First-principles data

Compound	Space group	Functional	Remark	Result	experiment
rutile molybdenum dioxide	-	PBE	-	ρ_calc 6.389 g/cc; avg. NN distance rNN 1.972 angstrom; unit-cell edge length a 4.940 angstrom; lattice parameter c 2.725 angstrom; average nearest-neighbor distance at the 6-coordinate Mo site 2.019 angstrom	a = 4.847, c = 2.814 Å (diffraction); MoO2 (monoclinic, P21/c): density 6.34 g/cm³
ordered ZrCoP0.5Sb0.5	R3m	PET-OMat-S (machine-learned potential)	without LO-TO splitting	maximum zone-center phonon frequency (no LO-TO splitting) 290 cm-1	-